Simulation summary

[r²SCAN] CoO(OH) (P212121), metal: Li, role: cathode: average voltage vs. Li down to 1.5 V = 1.97 V, specific capacity Q for Li at potentials ≥ 1.5 V = 875 mAh/g, volume expansion on discharge to 1.5 V vs. Li metal = 126 %
[r2SCAN+rVV10] Pb3O4 (C2/m): D_calc = 9.60 g/cm3, cohesive energy = 4.13 eV per atom; vs lab value: Pb3O4 (minium, P42/mbc): density 9100 kg/m³; Pb3O4 (tetragonal, P42/mbc): cohesive energy 3.3927 eV per atom (0 K)
[GGA-PBE] Sc4CuTe2 (I4/mcm): net magnetization = 0.00 Bohr magnetons per atom
[r²SCAN] RbGeH3 (R3m): E_f = -0.16 eV per atom
[r2SCAN+U] Rb2KVF6 (P21/c): K0 = 41 GPa
[r2SCAN+U] Ac2NiCoO6 (P4/mmm): atomic volume = 12.0 Å^3/atom
[r²SCAN] Gd2HfO5 (Cmcm): atomic volume = 16.0 Å^3/atom
[DD-RSH-CAM with spin-orbit coupling] Li2SnN2 (P-3m1): calculated DD-RSH-CAM minimum direct gap minus fundamental gap = 0.27 eV
[r2SCAN+U] BiNiReO6 (P21): D_calc = 6.82 g/cm3, energy above the convex hull of competing phases = 52 meV per atom
[HSE] Tl2Mn3Se4 (Cm): calculated direct gap Eg^dir = 2.10 eV
[r²SCAN] Y3CoGe7 (Amm2): atomic volume = 19.3 Å^3/atom
[r2SCAN+rVV10] half-Heusler YPdBi (F-43m): atomic volume = 24.6 Å^3/atom
[r2SCAN+U] Mn2CrO6 (P-1): D_calc = 4.85 g/cm3, energy above the convex hull of competing phases = 21 meV per atom
[r2SCAN+rVV10] NbSiS2Br6 (P-1): D_calc = 3.64 g/cm3, energy above the convex hull of competing phases = 10 meV per atom, cohesive energy = 3.60 eV per atom
[G0W0 from r2SCAN] CsTlCl2 (Fm-3m): calculated minimum direct gap minus fundamental gap from G0W0, excluding exciton binding = 0.33 eV
[r²SCAN] CaCo2 (Fd-3m): net magnetization = 0.94 Bohr magnetons per atom
[r²SCAN] La3TaSb5 (P63/mcm): atomic volume = 28.0 Å^3/atom
[r²SCAN] EuGeSbO6 (P312): D_calc = 6.50 g/cm3, cohesive energy = 5.01 eV per atom
[r2SCAN+rVV10] CsScTiO4 (P21/m): net magnetization = 0.00 Bohr magnetons per atom
[r2SCAN+U] SrLuCuFeO5 (P4mm): D_calc = 6.96 g/cm3, energy above the convex hull of competing phases = 26 meV per atom
[r²SCAN] YU2S2 (R-3m): E_f = -1.60 eV per atom
[r²SCAN] CsLiTe (Cmce): net magnetization = 0.00 Bohr magnetons per atom
[r2SCAN+U+rVV10] MgMnCl4 (Fdd2): E_f = -1.88 eV per atom
[r²SCAN] CsRbTa2O6 (C2/m): calculated energy gap = 4.10 eV
[r²SCAN] YMn2H4 (I41/a): E_f = -0.29 eV per atom
[r²SCAN] ThMn2Ge2 (I4/mmm): E_f = -0.60 eV per atom
[PBEsol+DMFT at 600 K] CrSbO3 (R3m), double counting: following, kelvin: 600: magnetic-ion contribution to the states at the poorer edge of the DMFT gap (0 if there is no gap or a wide band sets it) = 71 %, mean long-time local moment on chromium in dynamical mean-field theory = 2.9 Bohr magnetons
[r²SCAN] La5IrPb3 (P63/mcm): atomic volume = 32.8 Å^3/atom
[r²SCAN] γ-Ca2GeO4: atomic volume = 14.4 Å^3/atom; vs lab value: volume 14.46 Å³/atom (295 K, diffraction)
[r2SCAN+D4] C2H3N2Br2 (P-1): atomic volume = 15.2 Å^3/atom
[GGA-PBE] MgCdW3N6 (R3): E_f = -0.30 eV per atom
[GGA-PBE] Pt5P2 (C2/c): atomic volume = 16.4 Å^3/atom